Al$_5$BN$_6$ (P$\bar{6}$2m) by r2SCAN+rVV10 (remark: doubtful: the cell and its end members may not have kept one structure) => energy of mixing from BN and AlN in the P-6m2 structure 135.3 meV/atom
YNbO4 (P2/c), (001) surface, 7.9 Å film by GGA-PBEsol => electron affinity 3.64 eV
NiMoSi, (110) film, roughly 10 angstroms thick, using the ordered phase's crystallographic axes by PW91 => density of states within about 0.2 eV of the Fermi level 1.200 states/eV per atom, spin polarisation near the Fermi level 36.61 %, largest spin moment on one atom 0.811 μB
HfTa2C3 (Immm), (010) surface, 9.0 Å film by GGA-PBEsol => work function 3.49 eV
delta-MoN (P6$_3$mc), In-on-Mo substitution (site 2 of 2), 1/16 substitution by DFT-LDA (remark: doubtful: it includes the strain energy of another functional's geometry) => substitution energy 4.26 eV
Zn3CdS3Se (Cm) by optB88-vdW => energy of formation -0.85 eV/atom
In2Ga2As3N (Fmm2) by PET-OMAD-S (machine-learned potential) => volume 21.7 Å³/atom
L10 NiPd (P4/mmm) by GGA-PBEsol => net moment 0.54 μB/atom
zinc-blende GaAs (F$\bar{4}$3m), (110)-oriented surface, 8.2-Å-thick slab by HSE06@PBE => calculated band gap 1.72 eV; vs expt.: bulk GaAs (cubic, F-43m): band gap 1.35 eV
wurtzite GaN (P63mc) by r2SCAN meta-GGA => mean electronic relative permittivity 5.586, long-wavelength refractive index (mean over directions) 2.364; vs expt.: electronic permittivity 5.35 (hexagonal, 298 K), refractive index 2.33 (hexagonal, at 1240 nm, at 1 eV)
GaAl$_7$Te$_4$Se$_4$ (R3m) by PBE+D3(BJ) => density 4.123 g/cm³, mean distance to the nearest neighbour 2.537 Å, lattice constant a 7.813 Å, lattice constant c 24.80 Å, mean distance from Al to its 4 nearest neighbours 2.567 Å, mean distance from Ga to its 4 nearest neighbours 2.543 Å
Al$_2$GaInN$_4$ (I$\bar{4}$), (100)-oriented surface, 6.9-Å-thick slab by GGA-PBE => mean distance to the nearest neighbour 1.875 Å, distance between the film's outermost nuclei 6.064 Å, shortest distance between two atoms 1.494 Å
Rb$_2$Cs$_2$Cl$_3$Br (Pmm2), Te-on-Cl substitution (next to 4 Br, 2 Cl, 4 Cs and 4 Rb), +0.8% equibiaxial strain parallel to (100), a {110} plane of the underlying tetragonal lattice, Te doping level 16.7% by GGA-PBE => net spin moment of the cell 1 μB
SnTiO$_4$ (Cmmm), (010)-oriented surface, 10.0-Å-thick slab by MACE-MPA-0 (machine-learned potential) => surface energy 0.83 J/m2
Zn$_2$Cu$_5$ (R$\bar{3}$m) by GGA-PBE => lattice constant a 2.623 Å, lattice constant c 44.39 Å, density 8.449 g/cm³, mean distance to the nearest neighbour 2.587 Å, shortest distance between two atoms 2.560 Å
rock-salt ScP (Fm$\bar{3}$m), Y-on-Sc substitution, 1/16 substitution by GGA-PBEsol => calculated gap between filled and empty levels 0.000 eV
NbTaSi (P3m1), (11$\bar{2}$0)-oriented surface, 8.4-Å-thick slab by GGA-PBE => density of states within about 0.2 eV of the Fermi level 0.824 states/eV per atom
TiSi (Cmmm) by GGA-PBE => density of states within about 0.4 eV of the Fermi level 0.621 states/eV per atom
TaS$_2$ (R$\bar{3}$m), sheet, thickness 1 layer by vdW-DF2 => density of states within about 0.2 eV of the Fermi level 0.529 states/eV per atom
HfSiO$_4$ (Cmmm), (010)-oriented surface, 12.9-Å-thick slab by BLYP => electron affinity 5.32 eV
Al$_9$WTi$_2$ (P4/mmm), neutral Al vacancy (site 4 of 4), supercell of 24 atoms by GGA-PBEsol => mean outward shift of the defect site's first shell of neighbours -0.016 Å, largest shift of a host atom 0.108 Å
AlLiO$_2$ (P4$_1$2$_1$2), (001)-oriented surface, 7.8-Å-thick slab by PET-MAD-S 1.6 (machine-learned potential) => surface energy 1.83 J/m2
Mo2S3Se (Cm), sheet, 2 layers by GLLB-SC => mean electron mass 0.51 m_e
Mo$_3$NbSe$_8$ (Pmm2) by PBE+D3(BJ) => volume 20.0 Å³/atom
ZrPI (P3m1), sheet, thickness 1 layer by PBE+D3(BJ) (remark: doubtful) => electron affinity 4.78 eV
ScTh$_3$As$_4$ (Pm$\bar{3}$m) by GGA-PBEsol => energy of formation -1.32 eV/atom
PtSnS$_2$Se$_2$ (C2/m) by HSE06@PBE => calculated smallest direct gap 1.521 eV
Ni$_2$HfSb (P6$_3$/mmc), (10$\bar{1}$0)-oriented surface, 3.7-Å-thick slab by RPBE => calculated band gap 0.00 eV
WGeSi (Ibam), (100)-oriented surface, 8.0-Å-thick slab by MACE-MPA-0 (machine-learned potential) => surface energy 1.78 J/m2
CuPt-ordered InGaAs2 (R3m), (11-20) surface, 4.2 Å film by HSEsol => ionization energy 5.66 eV
Si$_3$CGe$_2$ (P3m1), (11$\bar{2}$0)-oriented surface, 3.6-Å-thick slab by AM05 => ionization energy 4.78 eV
PbBr$_2$ (P$\bar{3}$m1), sheet, 3L by rev-vdW-DF2 => calculated smallest direct gap 2.587 eV; vs expt.: bulk PbBr2 (Pnma): band gap 4.1 eV (8 K, two-photon excitation spectroscopy)